formula & space group & functional & transverse sound velocity vt of the polycrystalline aggregate [km s⁻¹] & Debye temperature from elastic constants [K] & observed \\
\hline
WSc₅YO₁₂ & P1 & GGA-PBEsol & 3.898 & 573.5 & - \\
Ag₂B₂Te₃Se & C2 & GGA-PBEsol & 1.891 & 225.3 & - \\
Sc₄PAsBiSb & P2/m & PET-OMat-S (machine-learned potential) & 2.540 & 297.4 & - \\
ZnCd₄MgO₆ & Pm & PBEsol0 & 2.020 & 262.4 & - \\
Zn4TaNbN6 & Cm & HSE & 2.996 & 428.8 & - \\
Sr2YBiO6 & C2/m & GGA-PBEsol & 3.085 & 417.9 & - \\
SnZn₂Mg₂GeO₈ & C2/m & rigid-ion Morse (force field) & 3.674 & 550.6 & - \\
PbSnBeMgP₂As₂ & P1 & SevenNet-0 (machine-learned potential) & 1.605 & 184.4 & - \\
Ba₄TeO₃ & Pm3̄m & GGA-PBEsol & 2.304 & 251.6 & - \\
HgZn3Te2S2 & Cm & Stillinger-Weber (force field) & 2.123 & 241.9 & - \\
Rh₃Co₃Nb₂ & Fmmm & PET-OMat-S (machine-learned potential) & 3.558 & 492.9 & - \\
ZrMg₂O₄ & C2/m & GGA-PBEsol & 3.958 & 562.9 & - \\
In₄Ca₂SiGe₃ & Cm & PET-MAD-S 1.6 (machine-learned potential) & 2.352 & 265.9 & - \\
Nb₃TaAs₄P₄ & P1 & GGA-PBEsol & 3.729 & 480.4 & - \\
In4GaP4As & I-4m2 & GGA-PBEsol & 2.622 & 298.5 & - \\
Na₄Cs₄PoTe₃ & I4mm & PET-MAD-S 1.6 (machine-learned potential) & 1.361 & 131.4 & - \\
Al₄As₃Sb & P4̄m2 & GGA-PBEsol & 3.051 & 348.9 & - \\
ScMgNO & Pmma & HSE & 4.523 & 651.6 & - \\
Co2Pt2IrAl & P4mm & HSE & 2.436 & 337.0 & - \\
Zr₃Si₃N₈ & R3̄m & PET-OMat-S (machine-learned potential) & 3.465 & 521.0 & - \\
Mg₂Sc₃TiC₂Sn₂ & Fmmm & SevenNet-0 (machine-learned potential) & 3.048 & 391.0 & - \\
Au₅AgFr₂S₄ & P1̄ & r²SCAN & 0.860 & 91.00 & - \\
Cd₂Zn₂SeS₂Te & Cm & Stillinger-Weber (force field) & 2.559 & 290.0 & - \\
NaAgO & Cmme & GGA-PBEsol & 2.109 & 284.4 & - \\
BeCd₅S₄Se₂ & Pmm2 & GGA-PBEsol & 1.994 & 232.4 & - \\
Rb₄HCl₃ & Pm3̄m & PET-OMAD-S (machine-learned potential) & 1.780 & 182.3 & - \\
Co4Al3GaGe4 & I4mm & GGA-PBEsol & 3.261 & 449.7 & - \\
HgCdMgS₃ & Cm & GGA-PBEsol & 1.851 & 214.8 & - \\
KBiIn2I5Cl & P1 & HISS & 0.727 & 68.58 & - \\
CuAl2 & Immm & GGA-PBEsol & 2.747 & 379.0 & CuAl2 (I4/mcm): Debye temperature 402 K (single crystal, from elastic constants, pulse-echo-overlap elastic constants at 4.2 K) \\
Au₂K₆SeS₃ & R3 & PET-OMAD-S (machine-learned potential) & 1.601 & 168.5 & - \\
MgHg2Te3 & Cmc21 & GGA-PBEsol & 1.379 & 142.4 & - \\